LuAl3O6 (R3) / HSE06 / calculated E_g^dir: 6.99 eV
LiSbS2 (Cc) / HSE06 / calculated E_g^dir: 0.42 eV
CsCl-type thallium bromide / HSE06 / calculated E_g^dir: 2.46 eV [measured: smallest direct gap 3.02 eV]
CsClF (I4/mmm, no. 139) / HSE06 / calculated E_g^dir: 4.82 eV
barium perrhenate (I-4, no. 82) / HSE06 / calculated E_g^dir: 5.56 eV
Si₂P₄O₃F₂ (C2, no. 5) / HSE06 / calculated E_g^dir: 1.67 eV
CrI3 (P63/mcm) / HSE06 / calculated E_g^dir: 1.90 eV [measured: CrI3 (C2/m): optical gap 1.14 eV (single crystal, 300 K, transmittance and reflectance)]
Bi₃O₂S₂Cl (P4/nmm, no. 129) / HSE06 / calculated E_g^dir: 1.28 eV
Li₃Pd₂Br₇ (P-1, no. 2) / HSE06 / calculated E_g^dir: 1.70 eV
SrHg2F4 (R-3m) / HSE06 / calculated E_g^dir: 3.81 eV
BaSmCuS₃ (Cmcm, no. 63) / HSE06 (remark: 4f levels left out) / calculated E_g^dir: 2.32 eV
CuGa2Ge2P5 (C2) / r2SCAN / calculated E_g^dir: 1.39 eV
Rb₄K₆Tl₅Cl₁₅ (C2/m, no. 12) / HSE06 / calculated E_g^dir: 4.82 eV / calculated energy gap including spin-orbit interaction: 4.15 eV
AgLu₂CuSe₄ (P3m1, no. 156) / HSE06 / calculated E_g^dir: 2.40 eV / density ρ: 7.15 g cm⁻³ / decomposition energy ΔE_d (compound minus competing phases): 4 meV atom⁻¹
Cs2Te5 (Cmcm) / HSE06 / calculated E_g^dir: 0.91 eV
β-hafnium oxide phosphate / HSE06 / calculated E_g^dir: 6.88 eV / calculated energy gap including spin-orbit interaction: 6.71 eV / density ρ: 5.49 g cm⁻³ / decomposition energy ΔE_d (compound minus competing phases): 8 meV atom⁻¹
Cu2ZrSI4 (I4/m) / HSE06 / calculated E_g^dir: 1.81 eV
β-gallium oxyhydroxide (Pmn2₁, no. 31) / HSE06 / calculated E_g^dir: 5.30 eV [measured: GaO(OH) (α, orthorhombic, Pnma): optical gap 5.27 eV (direct allowed, sol-gel film on quartz annealed at 300 C, UV-VIS absorption)]
TlAsTe₂ (R-3m, no. 166) / HSE06 / calculated E_g^dir: 0.69 eV
Y₂SiCl₂ (P6₃mc, no. 186) / HSE06 / calculated E_g^dir: 0.88 eV
magnesium chlorite (P2₁/c, no. 14) / HSE06 / calculated E_g^dir: 4.64 eV
thallium cadmium fluoride (Pm-3m, no. 221) / HSE06 / calculated E_g^dir: 5.52 eV / density ρ: 7.05 g cm⁻³ / decomposition energy ΔE_d (compound minus competing phases): -10 meV atom⁻¹ [measured: density 7.309 g/cm³ (perovskite (cubic), 298 K, X-ray)]
magnesium bromide (R-3m, no. 166) / HSE06 / calculated E_g^dir: 5.60 eV [measured: MgBr2 (P-3m1): band gap 8.2 eV]
hexagonal GST124 (R-3m, no. 166) / HSE06 / calculated E_g^dir: 0.66 eV
CdZr(BO₃)₂ (R-3, no. 148) / HSE06 / calculated E_g^dir: 6.09 eV
Cs2KBiF6 (Fm-3m) / HSE06 / calculated E_g^dir: 6.44 eV / density ρ: 4.59 g cm⁻³ / decomposition energy ΔE_d (compound minus competing phases): 6 meV atom⁻¹
Cs₂SrCl₄ (I4/mmm, no. 139) / HSE06 / calculated E_g^dir: 6.33 eV
TlSe-type KInS₂ / HSE06 / calculated E_g^dir: 3.30 eV
Tl4V2O7 (P-3m1) / HSE06 / calculated E_g^dir: 3.29 eV
Li₃HgCd₂Sb₃ (I-4m2, no. 119) / r2SCANh / calculated E_g^dir: 0.61 eV / density ρ: 6.05 g cm⁻³
double perovskite Ba₂CaTeO₆ / HSE06 / calculated E_g^dir: 5.36 eV / density ρ: 6.03 g cm⁻³ / decomposition energy ΔE_d (compound minus competing phases): -83 meV atom⁻¹ [measured: density 6.04 g/cm³ (perovskite-type, X-ray density)]
Ca₈Si₁₉O₄₀F₁₂ (P1, no. 1) / r2SCAN / calculated E_g^dir: 4.58 eV